First-principles data

PBE+D4 gives a 2D slab of CaZnCl₄ (calcium zinc chloride) (+1.5% biaxial strain in its plane) a calculated energy gap of 4.05 eV.
HSE06@PBE predicts that ordered In₀.₅Ga₁.₅O₃ (space group Cm, No. 8) (+1.5% biaxial strain in the (001) plane) has a calculated energy gap of 3.07 eV. As measured, In0.5Ga1.5O3 (alloy) has a band gap of 4.55 eV (PLD film).
rev-vdW-DF2 gives CdSn₂GeO₄ (space group Cm, No. 8) (at 1.5 GPa) a calculated energy gap of 0.65 eV.
PBEsol predicts that CdGa₂GeN₄ (space group I4̄, No. 82) (-1.5% biaxial strain in the (001) plane) has a calculated energy gap of 0.95 eV.
PBE predicts that ordered Ge₀.₅Si₅.₅C (space group R3m, No. 160) (-1.2% biaxial strain in the (0001) plane) has a calculated energy gap of 0.00 eV.
HSE06@PBE predicts that WSSe (space group Pm, No. 6) (-3.6% biaxial strain in the (001) plane, other dimensions held) has a calculated energy gap of 1.31 eV. In the lab, WSSe (P3m1) shows an optical gap of 1.89 eV (film, 1 layer, 4 K, reflectance contrast and photoluminescence).
HSE06@PBE predicts that Cs₄WSO₆ (space group P3, No. 143) has a calculated energy gap of 3.53 eV.
r²SCAN gives Al₄HfZrC₅ (aluminum hafnium zirconium carbide) (space group R3m, No. 160) (-2% biaxial strain in the (11-20) plane) a calculated energy gap of 0.00 eV.
PW91 predicts that ordered CrS₀.₅Se₀.₅ (space group P3m1, No. 156) has a calculated energy gap of 0.00 eV.
PBE predicts that a 2D slab of BiSbSeTe₂ (+4.5% uniaxial strain in its plane, at right angles to a shortest lattice vector) has a calculated energy gap of 0.38 eV.
LDA predicts that ordered MoS₁.₅Se₀.₅ (space group P3m1, No. 156) has a calculated energy gap of 0.65 eV. When MoS1.5Se0.5 (alloy, P63/mmc) is measured, the optical gap is 1.79 eV (1 layer, photoluminescence).
GW (G0W0 from PBE) predicts that cinnabar-type HgTe (+1% biaxial strain in the (0001) plane) has a calculated energy gap of 1.25 eV. Experiment gives unstrained HgTe (F-43m) a band gap of 0 eV (a semimetal, at an unstated temperature).
LAK predicts that ZrSi₃O₈ (space group P4̄m2, No. 115) (on the lattice of GeSi3O8) has a calculated energy gap of 4.80 eV.
GW (G0W0 from PBEsol) gives SiGe (space group Pmma) a calculated energy gap of 0.74 eV. Experiment gives Si0.5Ge0.5 (alloy, amorphous) an optical gap of 1.43 eV (film, hydrogenated a-Si,Ge:H, about 50 at.% Ge, magnetron sputtered, Tauc plot).
PBEsol predicts that intermetallic HfNiAl (space group P6̄2m, No. 189) has a calculated energy gap of 0.00 eV.
GLLB-SC gives 2H-WSe₂ (space group P6₃/mmc, No. 194) a calculated energy gap of 1.58 eV. In the lab, it shows a band gap of 1.2 eV (indirect).
PBE gives ordered NbAs₀.₅P₀.₅ (space group Imm2, No. 44) (+1.5% shear strain between [010] and [100]) a calculated energy gap of 0.00 eV.
GW (G0W0 from LDA) gives GeS₂ (space group P4₂/nmc, No. 137) a calculated energy gap of 2.08 eV. Experimentally, GeS2 (phase not stated) has a band gap of 3.4 eV.
PBEsol predicts that CsPbBr₃ (cesium lead bromide) (space group Pm3̄m, No. 221) (on the lattice of CsPbI3) has a calculated energy gap of 2.02 eV.
PBEsol predicts that Ca2Y2CSb2 (space group P-6m2) has a calculated energy gap of 0.00 eV.
HSE06@PBE predicts that ZnSnO₂ (zinc tin oxide) (space group P4mm, No. 99) has a calculated energy gap of 2.33 eV.
LDA predicts that TiCrAlC (titanium chromium aluminum carbide) (space group P3̄m1, No. 164) (P3m1 order with 17% unlike pairs) has a calculated energy gap of 0.00 eV.
HSE06 predicts that LiScMn₂O₄ (lithium scandium manganese oxide) (space group Pmmm, No. 47) has a calculated energy gap of 0.00 eV.
GW (G0W0 from PBE) predicts that zinc-blende HfC (space group F-43m) (remark: doubtful: the step to a band edge, which was taken from another method's bands, may not hold here) has a calculated energy gap of 0.69 eV.
HSE06@PBE gives WS₂ (tungsten sulfide) (space group P6₃/mmc, No. 194) (+1.2% biaxial strain in the (0001) plane) a calculated energy gap of 1.33 eV. In the lab, unstrained WS2 (2H, P63/mmc) shows a band gap of 1.4 eV (bulk, indirect).
HSE06@PBE predicts that ordered Hf₀.₅Zr₀.₅O₂ (space group P4̄m2, No. 115) (at 12 GPa) has a calculated energy gap of 6.19 eV.
PBE0@PBE predicts that WMoSe4 (space group P-3m1) has a calculated energy gap of 1.85 eV. Experimentally, Mo0.5W0.5Se2 (monolayer, P63/mmc) has an optical gap of 1.65 eV (monolayer, 12 K, photoluminescence).
HSE06 gives GeSi₂O₆ (space group C2, No. 5) a calculated energy gap of 6.69 eV.
PBE predicts that intermetallic CaCdSn (space group P6̄2m, No. 189) has a calculated energy gap of 0.00 eV.
PBEsol predicts that ordered Mg₀.₂Zn₀.₈O (space group P3m1, No. 156) (+1% uniaxial strain along [1-100]) has a calculated energy gap of 0.86 eV. Measurements on Mg0.2Zn0.8O (alloy, wurtzite, P63mc) find an optical gap of 3.75 eV (film, 300 K, nominal composition, Mg fraction 0.1725 by EDX, Tauc plot of absorption).
PBEsol gives ordered In₁.₅Ga₀.₅O₃ (space group R3, No. 146) (+0.75% biaxial strain in the (0001) plane) a calculated energy gap of 1.31 eV.
PBEsol predicts that ordered In₀.₅Ga₀.₅N (space group P3m1, No. 156) (+2.4% uniaxial strain along [1-100]) has a calculated energy gap of 0.00 eV. Experimentally, In0.5Ga0.5N (alloy, wurtzite, P63mc) has a band gap of 1.75 eV (film, 295 K, optical absorption).